Simulation summary

tetrataenite (FeNi), -1.5% biaxial strain in the (100) plane | r2SCAN | average DOS within approximately ±0.2 eV of the Fermi level 0.544 states/eV per atom | average Fermi velocity 5.634 10⁵ m/s | near-EF spin polarization -52.52 % | largest local magnetic moment (spin contribution) 2.830 μB; vs lab value: unstrained FeNi (alloy, Fm-3m): ordered moment 2.6 μB (for Fe, neutron diffuse scattering)
WTaS4, sheet | PBEsol | work function 5.88 eV
MgNd (P4/mmm), +2% biaxial strain in the (001) plane | PBEsol | strain along the (001) plane normal -2.398 %
silicon dioxide (P6522), -0.75% uniaxial strain along [0001] | HSE06 | calculated bandgap 7.36 eV; vs lab value: unstrained SiO2 (phase not stated): band gap 9.0 eV (300 K)
AsIn3P2 (P3m1) | HSE06 | calculated bandgap 0.83 eV
CuFGeP (P4/mmm) | PET-MAD-S 1.6 (machine-learned potential) | C44 29.86 GPa | Poisson's ratio (Hill) 0.289 | polycrystalline P-wave velocity 5.328 km s⁻¹ | transverse acoustic velocity vT in polycrystalline form 2.900 km s⁻¹ | elastic-constant Debye temperature TD 391.8 K
AlCu3In2O6 (C2/m), +1.5% uniaxial strain along [001] | PBE | volume per atom 12.9 Å³/atom
hcp Fe (P63/mmc), -1.5% uniaxial strain along [11-20] | PBE (remark: doubtful; without LO-TO splitting) | maximum zone-center phonon frequency (no LO-TO splitting) 323 cm⁻¹
ordered Mg0.5Zn0.5Ga0.5Al1.5O4 (R3m), +1.6% biaxial strain in the (0001) plane | PBEsol | strain along the (0001) plane normal -0.891 %
AlGa3In2Sb6 (Pmm2) | PBEsol | unit-cell parameter a 4.422 Å | unit cell dimension b 13.29 Å | lattice constant c 6.262 Å | density 5.397 g cm⁻³ | average distance from each atom to its closest neighbor 2.686 Å
GeSeTh (I4/mmm), +2.4% uniaxial strain along [100], other dimensions held | SCAN | calculated bandgap 0.00 eV
Ba2Hf2O5S (Pmmm), at 6 GPa | PBE | calculated bandgap 2.19 eV
Co3Ta (R-3m), +1.2% biaxial strain in the (0001) plane | EAM (force field) | strain energy Es 4.128 meV per atom | mean in-plane stress σ∥ (positive = tensile) 4.352 GPa
Al3NiRhRu (P4mm) | PBE | product of resistivity and electron mean free path along the c direction 25.82 10⁻¹⁶ Ω m²
ordered Si0.5Sn0.5 (Pm-3m) | PET-MAD-S 1.6 (machine-learned potential) | formation energy 0.68 eV per atom
C5NSc6 (C2/m) | LDA | average DOS within approximately ±0.4 eV of the Fermi level 0.586 states/eV per atom